1. Co2Ni2SiGe in #6: PET-OMat-S (machine-learned potential) cell volume per atom 11.3 Å^3/atom
2. VFeCoGe in F-43m, -2.25% uniaxial strain along [111], other dimensions held: LAK mean density of states in a window of roughly ±0.2 eV centred on EF 0.225 states/eV per atom, average Fermi velocity 2.015 10⁵ m/s, electron spin polarization in an energy window around EF 62.90 %, maximum site-projected spin moment 1.396 μB
3. γ-Ca2SiO4 in Pnma: PBEsol hole effective mass (harmonic mean over directions) 3.556 m₀
4. Sn3Sb4 in #176: PET-OMAD-S (machine-learned potential) (remark: without LO-TO splitting) highest-frequency Γ mode without LO–TO splitting 169 1/cm
5. trigonal Te in P3121: LDA (remark: doubtful) c44 49.80 GPa, VRH Poisson's ratio 0.242, polycrystalline P-wave velocity 3.349 km/s, isotropic aggregate VS 1.952 km/s, elastic Debye temperature θD 204.3 K [experimental value: C44 = 31.4 GPa (trigonal, single crystal), Poisson's ratio = 0.33 (hexagonal), longitudinal speed of sound = 2610 m/s, transverse speed of sound = 1.41 km/s (polycrystal, 98% dense, ultrasonic pulse-echo), Debye temperature = 153 K (low temperature limit)]
6. BaPbTiSnO6 in F-43m, +1.2% uniaxial strain along [001]: PBE strain energy 1.130 meV atom⁻¹, uniaxial stress (tension positive) 2.281 GPa
7. LaYAl2O6 in #123, at 20 GPa: PBE0@PBE calculated smallest valence-to-conduction band gap at the same k-point 6.125 eV
8. YSc2N3 in #123, +0.75% isotropic strain within the (100) plane: PBEsol strain energy 1.604 meV atom⁻¹, mean biaxial stress (tension positive) 3.201 GPa
9. GeSi3O8 in P321, P321 order with 50% unlike pairs: rigid-ion Morse (force field) energy relative to the ordered P3 structure 0.051 meV atom⁻¹
10. LiBiBr4, freestanding sheet, in-plane strain: +0.5%, biaxial: PBEsol ionization energy 6.98 eV
11. Au3Ag3Sb2 in Pmm2: PBE calculated VBM–CBM gap 0.00 eV
12. zincblende zinc sulfide: PBEsol average high-frequency dielectric constant 6.085, orientationally averaged refractive index in the long-wavelength limit 2.467, Δn (ne − no) 0.000 [experimental value: electronic permittivity = 5.14 (zincblende), refractive index = 2.4 (cubic, at 632 nm, 298 K); ZnS (wurtzite, P63mc): size of the birefringence = 0.004 (single crystal, at 1400 nm)]
13. SnGe in F-43m: r²SCAN cell volume per atom 28.8 Å^3/atom
14. TlMnF4 in #215: PBE+U calculated VBM–CBM gap 0.00 eV
15. PtPd2Ni3Si3 in Pm, +2% biaxial strain in the (001) plane, other dimensions held: PBE ⟨dNN⟩ 2.381 Å, shortest Pd–neighbor distance in the first coordination shell 2.334 Å, longest Pd–X distance (X = first-shell neighbor) 3.032 Å
16. Sb2Se2Te, freestanding sheet, in-plane strain: +4.5%, biaxial: rev-vdW-DF2 (remark: without LO-TO splitting) highest-frequency Γ mode without LO–TO splitting 173 1/cm
17. YSc4AlN6 in #99: PET-OMat-S (machine-learned potential) (remark: without LO-TO splitting) highest-frequency Γ mode without LO–TO splitting 753 1/cm
18. InGaAl5As7 in #8, uniaxial [010] strain of +2%, laterally clamped: vdW-DF-C09 hole effective mass (harmonic mean over directions) 0.186 m₀
19. Pt5PdGe2Si in Amm2: PET-OMat-S (machine-learned potential) cell volume per atom 15.5 Å^3/atom
20. Li2NbAsO6 in R3: MACE-MPA-0 (machine-learned potential) cell volume per atom 10.8 Å^3/atom
21. Pb6SeTe5 in #12, +2.4% biaxial strain parallel to (100), zero out-of-plane strain: GFN1-xTB (tight binding) strain energy 20.24 meV atom⁻¹, mean biaxial stress (tension positive) 4.404 GPa
22. CoNiCu2 in #25, under uniaxial strain of -1% in the [100] direction: PBE cell volume per atom 11.3 Å^3/atom
23. Ga3Al3N4As2 in Pmm2, +2% uniaxial strain along [010]: PBEsol cell volume per atom 14.2 Å^3/atom
24. TiZrN2 in P4/mmm: SCAN mean density of states in a window of roughly ±0.2 eV centred on EF 0.412 states/eV per atom, average Fermi velocity 7.445 10⁵ m/s
25. La2YLuO6 in P3m1: PBEsol a 3.761 Å, lattice constant c 11.67 Å, calculated density 7.405 g/cc, ⟨dNN⟩ 2.310 Å, shortest Lu–neighbor distance in the first coordination shell 2.166 Å, longest Lu–X distance (X = first-shell neighbor) 2.221 Å
26. TaWGe2Si2 in C2/m, +2% biaxial strain in the (010) plane: PBEsol strain energy 11.88 meV atom⁻¹, mean biaxial stress (tension positive) 6.477 GPa
27. copper indium oxide in #99: PBE+D3(BJ) mean density of states in a window of roughly ±0.2 eV centred on EF 0.311 states/eV per atom, average Fermi velocity 5.595 10⁵ m/s
28. ZrTaGe2Si2 in #5: PBE mean density of states in a window of roughly ±0.2 eV centred on EF 0.276 states/eV per atom
29. 3R-MoS2 in R3m, -0.75% biaxial strain in the (0001) plane: SevenNet-l3i5+D3(BJ) (machine-learned potential) cell volume per atom 17.2 Å^3/atom [experimental value: unstrained MoS2 (R3m): volume = 17.73 Å³/atom (diffraction)]
30. hexagonal close-packed zinc: LAK mean density of states in a window of roughly ±0.2 eV centred on EF 0.212 states/eV per atom
31. orthorhombic dimolybdenum carbide: PET-MAD-S 1.6 (machine-learned potential) cell volume per atom 12.4 Å^3/atom
32. Li4GeO4 in P-1, +1% biaxial strain in the (001) plane: PBEsol strain energy 0.665 meV atom⁻¹, mean biaxial stress (tension positive) 1.458 GPa